| crystal | space group | case | expt. | method | remark | calculated band gap [eV] |
|---|---|---|---|---|---|---|
| A-La2O3 | - | +3.6% shear, axes [11-20] and [1-100] | unstrained La2O3 (P-3m1): band gap = 6.0 eV (indirect, approximate) | HSE | - | 5.3 |
| IrNiZn6 | Pmm2 | - | - | HSE | - | 0.0 |
| AuVF6 | R-3 | +3% [0001] uniaxial strain | - | GW (G₀W₀@PBEsol) | - | 2.5 |
| beta-MgMoO4 | - | +3% [100] uniaxial strain | unstrained MgMoO4 (C2/m): band gap = 4.97 eV (single crystal, optical absorption edge) | GGA-PBEsol | - | 3.6 |
| Ga3PAsSb | P3m1 | -1% uniaxial strain along [0001] | - | HSE | - | 0.3 |
| Ba2LaTaO6 | R-3 | -1% (11-20) biaxial strain | - | HSE | doubtful: the cells may differ in a second way, such as a distortion that only some of them made, so their differences needn't come from the stated change | 5.1 |
| Hf4WS4Se6 | P3m1 | - | - | HSE | - | 0.0 |
| KPbGeO3F | P-6m2 | - | - | GW (G₀W₀@r²SCAN) | - | 5.0 |
| HP-clinoenstatite MgSiO3 | - | - | MgSiO3 (enstatite, Pbca): band gap = 8.8 eV (300 K, normal-incidence specular reflectance) | B3PW91 | - | 6.9 |
| PbSO3 | P21/m | +3.6% shear strain between [010] and [100] | - | r²SCAN | - | 3.8 |
| NiPd4Se | C2/m | constrained to the Pd4PtSe lattice | - | r²SCAN | - | 0.0 |
| Nb4W5Mo | P4/mmm | -1.6% [100] uniaxial strain | - | GGA-PBEsol | - | 0.0 |
| W2GaC | R3m | - | - | HSE | - | 0.0 |
| orthorhombic CaZrO3 | Pnma | -1.6% [010] uniaxial strain | - | GLLB-SC | - | 7.1 |
| ZrSnPtSe6 | P3m1 | - | - | HSE03 | - | 0.4 |
| TiCo | Pnma | - | TiCo (Pm-3m): band gap = 0 eV (a metal, no gap) | GGA-PBEsol | - | 0.0 |